DFT results

PET-MAD-S 1.6 (machine-learned potential) gives trigonal ordered Cd₀.₅Zn₀.₅S in P3m1, no. 156 a volume of 22 Å³ per atom.

DFT (PBE) predicts that monoclinic Be₂Cd₃S₅ in Cm, no. 8 has a lattice constant a of 6.701 Å, a lattice constant b of 3.869 Å and a lattice constant c of 16.46 Å.

DFT (PBEsol) predicts that an I_As× center (site 2 of 2) in monoclinic Sn₆As₃I₂Cl in C2/m, no. 12 (36-atom simulation cell, with respect to the elemental phases) (remark: doubtful: it includes the strain energy of another functional's geometry) has a formation energy of -0.1 eV.

WC gives the (100) surface of LiCoPO4 in I-4 (7.1 Å film) an ionization energy of 5.5 eV.

HSE06@PBE gives a (11-20) slab of trigonal GaBN₂ in P3m1, no. 156 (slab thickness = 7.2 Å) an ionization energy of 6.1 eV.

TPSS predicts that Zn substituting for Al (next to 8 Al, 1 Nb and 3 Ti) in TiNbAl6 in C2/m (16.7% Zn) has a density of states within about 0.4 eV of the Fermi level of 0.426 states/eV per atom.

MACE-MPA-0 (machine-learned potential) gives cubic ordered Zn₀.₇₅Cd₀.₂₅O in P-43m, no. 215 a volume of 13 Å³ per atom.

HSEsol gives a (11-20) slab of rhombohedral germanium telluride (slab thickness = 10.4 Å) an electron affinity of 4.2 eV. As measured, GeTe (R3m) has an electron affinity of 4.2 eV (2e+20 carriers per cm³, from Al-Al2O3-GeTe junction, tunnelling).

PBEsol+D3 gives triclinic AlGa₁₀SbP₁₂ in P1, no. 1 (remark: doubtful: the gap is so narrow that the bands may be inverted) a hole mass (harmonic mean over directions) of 0.793 m_e.

rev-vdW-DF2 predicts that monoclinic MoSn₂Ti₂Se₁₀ in C2, no. 5 has a mean spacing of the layers of 5.902 Å.

DFT (PBEsol) predicts that the (100) surface of K3Na2Cl5 in Immm (4.2 Å film) has a mean distance to the nearest neighbour of 2.774 Å, a distance between the film's outermost nuclei of 8.470 Å and a shortest distance between two atoms of 2.613 Å.

PET-MAD-S 1.6 (machine-learned potential) predicts that a neutral Ti-on-Zr antisite in ZrTi3Si3Ge in Pm (32-atom cell, from the pure elements) has a formation energy of 0.3 eV.

DFT (PBE) gives a Va_Al× center in cubic AlV₆Sb in Pm-3, no. 200 (32-atom supercell) (remark: doubtful) a spin polarisation near the Fermi level of -6.02 %.

DFT (PBEsol) predicts that a (1 0 0) slab of monoclinic ordered RuGe₀.₅Si₀.₅ in P2₁, no. 4 (slab thickness = 14.3 Å) has a work function of 4.7 eV.

DFT (PBEsol) predicts that the (11-20) surface of Li2SnN2 in P-3m1 (6.5 Å film) has a computed band gap of 0.8 eV.

MACE-MPA-0 (machine-learned potential) predicts that orthorhombic Zr₂SrCaO₆ in Amm2, no. 38 has a volume of 15 Å³ per atom.

r2SCAN meta-GGA predicts that B4N3P in Cm has a lattice constant a of 9.090 Å, a lattice constant b of 2.727 Å and a lattice constant c of 4.780 Å.

PBE0@PBE gives the (100) surface of HfZrO4 in Pmmn (5.4 Å film) a computed band gap of 5.1 eV.

r2SCAN meta-GGA gives triclinic AlGaIn₂Se₄S₂ in P1, no. 1 a volume of 22 Å³ per atom.

PET-MAD-S 1.6 (machine-learned potential) gives rock-salt cesium fluoride a volume of 27 Å³ per atom. In experiments on CsF (Fm-3m), the volume is 27.11 Å³/atom (diffraction).

PET-OMAD-S (machine-learned potential) predicts that the (100) surface of WP2 in C2/m (7.4 Å film) has a surface energy of 1.7 J/m².

PBE0 gives 3C-silicon carbide in F-43m, no. 216 a computed band gap of 3.0 eV. As measured, it has a band gap of 2.3 eV (β, sphalerite, 298 K).

DFT (PBEsol) gives a (11-20) slab of rhombohedral ordered CaSe₀.₅Te₀.₅ in R3m, no. 160 (slab thickness = 4.7 Å) an ionization energy of 5.4 eV.

DFT (PBEsol) predicts that a (11-20) slab of trigonal ordered Sc₀.₅Ga₀.₅N in P3m1, no. 156 (slab thickness = 10.2 Å) has an ionization energy of 4.2 eV.